HSE06@PBE run on orthorhombic tridymite (SiO2) (C222_1), ε_biax = +1.5% in the (001) plane finished: calculated Eg (direct) = 7.356 eV [measured: unstrained SiO2 (P42/mnm): optical gap 8.75 eV (single crystal, 290 K, optical absorption threshold)]
optB88-vdW run on LaTiNO2 (I212121) finished: calculated Eg (direct) = 1.361 eV
RPBE run on SnSiO4 (Cmmm) finished: calculated Eg (direct) = 1.210 eV
GW (G0W0 from PBEsol) run on rock-salt PbTe, ε_biax = +2% in the (001) plane finished: calculated Eg (direct) = 1.097 eV [measured: unstrained PbTe (rocksalt, Fm-3m): smallest direct gap 0.32 eV (300 K)]
HSE06@PBE run on rhombohedral zinc hafnium lead oxide (Zn2HfPbO6) (R3) finished: calculated Eg (direct) = 3.094 eV
GW (G0W0 from PBE) run on cubic silver bromide (AgBr) (Fm-3m), constrained to the AgCl lattice finished: calculated Eg (direct) = 4.134 eV [measured: unstrained AgBr (phase not stated): smallest direct gap 4.44 eV (4.2 K, exciton peak plus binding energy, optical absorption)]
PBE0@PBE run on byströmite (MgSb2O6), ε_biax = +3% in the (001) plane finished: calculated Eg (direct) = 3.188 eV [measured: unstrained MgSb2O6 (P42/mnm): band gap 4.05 eV (powder, UV-vis diffuse reflectance)]
HSE06@PBE run on monoclinic ordered Ge0.5Si2.5N4 (Pm), (001) biaxial strain, ε∥ = -4.5%, ε⊥ = 0 finished: calculated Eg (direct) = 6.107 eV
optB88-vdW run on tetragonal barium strontium titanium oxide (BaSr2Ti3O9) (P4/mmm), ε_biax = +1.6% in the (001) plane finished: calculated Eg (direct) = 2.034 eV
rSCAN run on rhombohedral AuPSSe (R3m), 3 GPa (remark: doubtful: the gap is so narrow that the bands may be crossed or inverted) finished: calculated Eg (direct) = 1.159 eV
revPBE run on rhombohedral ordered Hg0.2Zn0.8S (R3m) finished: calculated Eg (direct) = 1.240 eV
PBE0@PBE run on monoclinic Si2GeO6 (C2), +1.5% [100] uniaxial strain, lateral dimensions fixed finished: calculated Eg (direct) = 7.414 eV